Simulation summary

cubic germanium telluride; PBEsol; volume 26.9 Å3/atom; vs lab value: volume 27.16 Å³/atom (diffraction)